formula & symmetry & case & functional & computed VBM–CBM gap [eV] & experimental value \\
\hline
RbCeTe$_2$ & R$\bar{3}$m, rhombohedral & - & M05-2X & 4.33 & - \\
Sn$_2$TiSSe$_5$ & P3m1, trigonal & - & revTPSS & 0.37 & - \\
Mg$_2$ZnHgTe$_4$ & Amm2, orthorhombic & - & r²SCAN & 1.13 & - \\
TeSeO$_4$ & Ima2, orthorhombic & - & DD-r²SCANH & 4.82 & - \\
Cs$_2$PdSe$_2$ & Immm, orthorhombic & - & HSE06 & 1.90 & - \\
Pb4CdS2Te3 & Cm & - & r²SCAN & 0.74 & - \\
Rh & Fm-3m & +1.2% uniaxial strain along [111] & TM & 0.00 & unstrained Rh (Fm-3m): band gap 0 eV (a metal, no gap) \\
Ti$_3$ZrNb$_2$GeSi$_2$ & Amm2, orthorhombic & - & r²SCAN & 0.00 & - \\
platinum dinitride & Pa$\bar{3}$, cubic & +1.6% (001) biaxial strain, out-of-plane dimension fixed & LDA & 1.44 & - \\
RuTi$_3$Al$_4$ & P4/mmm, tetragonal & constrained to the RuCu$_3$Al$_4$ lattice & GGA-PBEsol & 0.00 & - \\
Sc$_2$ZrNiCu$_2$Ga$_3$ & Amm2, orthorhombic & - & HISS & 0.00 & - \\
CsGeSbCl$_6$ & P312, trigonal & constrained to the CsGeSbBr$_6$ lattice & r²SCAN & 3.08 & - \\
SbNO$_2$F$_6$ & Cmmm, orthorhombic & at a pressure of 4 GPa & DD-r²SCANH & 9.66 & - \\
Re$_3$Ge & I4/mmm, tetragonal & - & optB88-vdW & 0.00 & - \\
Ta$_2$GaC MAX phase & - & uniaxial strain ε = +0.75% along [1$\bar{1}$00] & GGA-PBEsol & 0.00 & - \\
RbAlAsH & P63mc & - & DD-r²SCANH & 3.17 & - \\
C$_6$H$_{11}$AuCl$_2$S$_3$ & P2$_1$2$_1$2$_1$, orthorhombic & - & r²SCAN+D3(BJ)-ATM & 3.55 & - \\
Hg$_4$Zn$_3$Se$_2$Te$_5$ & R3m, rhombohedral & sheared by +1.5% between the [1$\bar{1}$00] and [0001] axes & GGA-PBEsol & 0.00 & - \\
BeCd4S5 & I-4 & +0.75% biaxial strain in the (001) plane & GGA-PBEsol & 1.48 & - \\
Mg2AlVO6 & R3 & - & TM & 2.13 & - \\
molybdenum mononitride & P6$_3$/mmc, hexagonal & +2.4% [1$\bar{1}$00] uniaxial strain, lateral dimensions fixed & LDA & 0.00 & unstrained MoN (phase not stated): band gap 0 eV (a metal, no gap) \\
LaIn$_2$ & P6/mmm, hexagonal & - & LDA (VWN) & 0.00 & - \\
YSc$_6$InN$_8$ & C2/m, monoclinic & - & r²SCAN+rVV10 & 0.78 & - \\
Ti$_2$Sb$_2$TeSe & Imm2, orthorhombic & at a pressure of 1 GPa & r²SCAN & 0.00 & - \\